Simulation summary

Nb3C2 (Pnma)
functional: r2SCAN meta-GGA
remark: doubtful: it includes the strain energy of another functional's geometry
enthalpy of formation: -0.4 eV atom⁻¹

rhombohedral CNTiV (R3m), +1% uniaxial strain along [1-100]
functional: PET-OMat-S (machine-learned potential)
energy relative to the unstrained structure: 1.069 meV atom⁻¹
uniaxial stress (tension positive): 3.597 GPa

beta-CSi, +1% biaxial strain in the (001) plane, other dimensions held
functional: GGA-PBEsol
energy relative to the unstrained structure: 3.277 meV atom⁻¹
mean in-plane stress (negative in compression): 5.056 GPa

rock-salt NTi (Fm$\bar{3}$m)
functional: DFT-LDA
C$_{44}$: 176.3 GPa
polycrystalline Poisson's ratio ν (Hill average): 0.225
longitudinal wave velocity of the polycrystalline aggregate: 10.33 km/s
polycrystalline transverse sound velocity: 6.152 km/s
Debye temperature derived from elastic moduli: 969.2 K
experiment: C44 = 163 GPa (cubic), Poisson's ratio = 0.25, longitudinal speed of sound = 9.4 km/s (Brillouin scattering), transverse speed of sound = 5.72 km/s (Brillouin scattering), Debye temperature = 636 K (rock-salt (B1))

Cu3GaN (Pm-3m)
functional: PET-OMAD-S (machine-learned potential)
average volume per atom: 12 Å³/atom

hexagonal BN (P$\bar{6}$m2), -1.6% biaxial strain in the (0001) plane
functional: HSE06@PBE
calculated E$_g$: 5.8 eV
experiment: unstrained BN (P-6m2): optical gap = 6.04 eV (deep-UV cryogenic micro-photoluminescence of the exciton)

cubic Au (Im$\bar{3}$m)
functional: PBE+SOC
DOS within ~0.2 eV of E$_F$: 0.301 states/eV per atom
Fermi velocity averaged over the Fermi surface: 13.24 10⁵ m/s

rhombohedral BiLiO$_3$ (R$\bar{3}$c)
functional: GGA-PBE
calculated E$_g$: 0.7 eV
experiment: BiLiO3 (Pccn): optical gap = 1.7 eV (diffuse reflectance)

beta-N$_4$Si$_3$, +1.2% uniaxial strain along [1-100]
functional: GGA-PBE
calculated direct band gap: 4.473 eV
experiment: unstrained N4Si3 (c (cubic), Fd-3m): band gap = 4.8 eV

alpha-Bi$_2$Mg$_3$ (P$\bar{3}$m1)
functional: GGA-PBEsol
average volume per atom: 28 Å³/atom

monoclinic O$_4$TiZr (Pc), +3.6% shear strain between [001] and [010]
functional: vdW-DF-cx
calculated E$_g$: 2.9 eV
experiment: unstrained O4TiZr (alloy, Pbcn): band gap = 3.65 eV (diffuse reflectance at room temperature)

triclinic GeN$_4$OSeSi$_3$ (P1), +0.75% biaxial strain in the (100) plane
functional: revTPSS
electron effective mass m*: 0.43 m₀